With r²SCAN+D3(BJ), we obtain for SrLa2ZrO6 (space group R3) a theoretical widest gap near the Fermi level of 4.706 eV and a theoretical gap between filled and empty levels of 4.706 eV.

With vdW-DF2, we obtain for BaAu2P4 (space group Fddd) a theoretical widest gap near the Fermi level of 0.320 eV and a theoretical gap between filled and empty levels of 0.320 eV.

In the lab, undoped MgSe (zinc blende, F-43m) shows a band gap of 4.05 eV (300 K). Calculations on Mg-site Ti in zincblende magnesium selenide (substitution level 1/27) with PBEsol yield a theoretical widest gap near the Fermi level of 2.457 eV and a theoretical gap between filled and empty levels of 0.000 eV.

With PBEsol, we obtain for ordered AlAs0.75Sb0.25 (space group Amm2) a theoretical widest gap near the Fermi level of 0.844 eV and a theoretical gap between filled and empty levels of 0.844 eV.

With HISS, we obtain for silver tricyanomethanide (space group Ima2) a theoretical widest gap near the Fermi level of 5.454 eV and a theoretical gap between filled and empty levels of 5.454 eV.

When undoped MgGeO3 (Pbca) is measured, the optical gap is 5.68 eV (polycrystal, 295 K, diffuse reflectance). With HSE06, we obtain for Mg-site Pb (site 1 of 2) in clinopyroxene magnesium metagermanate (25% Pb doping) a theoretical widest gap near the Fermi level of 3.734 eV and a theoretical gap between filled and empty levels of 3.734 eV.

Calculations on Pb3SnSe2Te2 (space group P4mm) with HSE06 yield a theoretical widest gap near the Fermi level of 0.301 eV and a theoretical gap between filled and empty levels of 0.301 eV.

With HSE06, we obtain for a neutral I-on-Te antisite in Sr4GeTeI2 (space group P2/m) (32-atom cell) a theoretical widest gap near the Fermi level of 0.516 eV and a theoretical gap between filled and empty levels of 0.000 eV.

With HSE06, we obtain for ordered Mg0.125Cd0.875Te (space group R3m) a theoretical widest gap near the Fermi level of 1.631 eV and a theoretical gap between filled and empty levels of 1.631 eV.

When NiFe2O4 (Fd-3m) is measured, the ordered moment is 4.73 μB (for Fe, octahedral site, neutron diffraction). With HSE06, we obtain for inverse spinel nickel ferrite (space group Imma) a theoretical widest gap near the Fermi level of 2.267 eV, a theoretical gap between filled and empty levels of 2.267 eV and a largest spin moment on one atom of 4.215 μB.

With r²SCAN+D3(BJ), we obtain for Sc-site Ti in scandium oxyfluoride (space group Fddd) (substitution level 1/8) a theoretical widest gap near the Fermi level of 3.896 eV and a theoretical gap between filled and empty levels of 0.856 eV.

With HSE06, we obtain for Nb-site vanadium in Li2NbO3 (space group C2/m) (substitution level 1/6) a theoretical widest gap near the Fermi level of 1.935 eV, a theoretical gap between filled and empty levels of 1.802 eV and a net spin moment of the cell of 2 μB.

With DD-RSH-CAM, we obtain for LaBrI2 (space group P21/m) a theoretical widest gap near the Fermi level of 4.059 eV and a theoretical gap between filled and empty levels of 4.059 eV.

Calculations on Ga-site Mg (site 2 of 7) in ordered Ga0.875Al0.125N (space group P3m1) (14.3% Mg doping) with ωB97X (remark: doubtful: the moment doesn't fit the electron count, so bands are partly filled on this k-mesh) yield a theoretical widest gap near the Fermi level of 1.504 eV, a theoretical gap between filled and empty levels of 0.000 eV, a net spin moment of the cell of 0.625 μB and a largest spin moment on one atom of 0.568 μB.

Calculations on a neutral Cu antisite on the Al site in CuInAl4O8 (space group F-43m) (supercell of 56 atoms) with r2SCAN yield a theoretical widest gap near the Fermi level of 0.526 eV and a theoretical gap between filled and empty levels of 0.057 eV.

Experiment gives ZnTe (P63mc) a band gap of 2.3 eV (nanostructure, micro-photoluminescence of single nanowires at room temperature). With DSH, we obtain for Ni substituting for Zn in wurtzite ZnTe (space group P63mc) (1 in 18) (remark: doubtful) a theoretical widest gap near the Fermi level of 2.468 eV and a theoretical gap between filled and empty levels of 2.468 eV.